PBE+D3(BJ) gives zinc cadmium tin oxide (ZnCdSn2O6) in Cm (remark: doubtful: it includes the strain energy of another functional's geometry) a heat of formation of -1.47 eV atom⁻¹.
DFT (PBEsol) gives Ti2WAl5 in Pmm2 (-1% biaxial strain in the (001) plane) a V/N of 15.2 A^3/atom.
GFN1-xTB (tight binding) gives gallium aluminum oxide (Ga3AlO6) in R3 (+1.5% biaxial strain in the (0001) plane) a total energy per atom referenced to zero strain of 4.224 meV atom⁻¹ and a mean in-plane normal stress in the tension-positive convention of 4.307 GPa.
DFT (LDA) gives rock salt HfN in Fm-3m a V/N of 11.1 A^3/atom. In experiments on it, the volume is 11.53 Å³/atom (diffraction).
PET-MAD-S 1.6 (machine-learned potential) predicts that Ta3VO10 in Pm (-1.5% biaxial strain in the (100) plane) has a total energy per atom referenced to zero strain of 7.756 meV atom⁻¹ and a mean in-plane normal stress in the tension-positive convention of -6.157 GPa.
DFT (PBE) predicts that zirconium titanium palladium silicide (Zr2TiPdSi4) in Pm has a near-Fermi-level density of states (DOS, window half-width ≈ 0.2 eV) of 0.539 states/eV per atom.
hybrid DFT (HSE06) predicts that mercury iron aluminum selenide (HgFeAl4Se8) in F-43m (+2.25% biaxial strain in the (001) plane) has a largest atomic spin magnetic moment of 3.538 μB.
DFT (PBE) gives scandium tantalum niobium oxide (Sc2TaNbO8) in P2 (+4.5% shear strain between [010] and [100]) a total energy per atom referenced to zero strain of 4.566 meV atom⁻¹ and a τ_shear of 2.742 GPa.
DFT (PBE) gives copper telluride (Cu2Te) in Cmcm a V/N of 21.3 A^3/atom.
DFT (PBE) predicts that Ba2LaNbS6 in C2/m (+1.6% biaxial strain in the (001) plane) has a longest S–neighbour distance in the first coordination sphere of 2.472 angstrom and a lattice strain Δd/d0 of the (001) planes of -1.849 %.
MACE-MPA-0 (machine-learned potential) predicts that full-Heusler MnCo2Ge has a V/N of 11.8 A^3/atom.
DFT (PBEsol) predicts that HfZrGe2O8 in Amm2 (on the lattice of HfZrTi2O8) has a directionally averaged hole effective mass (harmonic mean) of 2.067 m0.
DFT (PBEsol) predicts that In2O in Pn-3m has a near-Fermi-level density of states (DOS, window half-width ≈ 0.2 eV) of 0.522 states/eV per atom, an elastic modulus C11 of 76.17 GPa, an elastic modulus C12 of 48.88 GPa and an elastic modulus C44 of -10.88 GPa.
DFT (r2SCAN) predicts that C14 ScRu2 (+2.25% biaxial strain in the (10-10) plane) has a cell length c of 8.825 angstrom, a calculated density of 8.288 g/cc, an average distance from each atom to its closest neighbor of 2.640 angstrom, a shortest bond length from Ru to its first coordination sphere of 2.452 angstrom, a longest Ru–neighbour distance in the first coordination sphere of 2.691 angstrom and a lattice strain Δd/d0 of the (10-10) planes of -2.558 %. Experimentally, unstrained ScRu2 (MgZn2 type (C14), P63/mmc) has a = 5.195, c = 8.525 Å.
MEAM (force field) predicts that Co9Cu5 in P3m1 (-1.6% biaxial strain in the (0001) plane) has a total energy per atom referenced to zero strain of 6.298 meV atom⁻¹ and a mean in-plane normal stress in the tension-positive convention of -5.732 GPa.
GLLB-SC predicts that copper gallium aluminum selenide (Cu2GaAlSe4) in I-4 has an effective mass of electrons of 0.12 m0.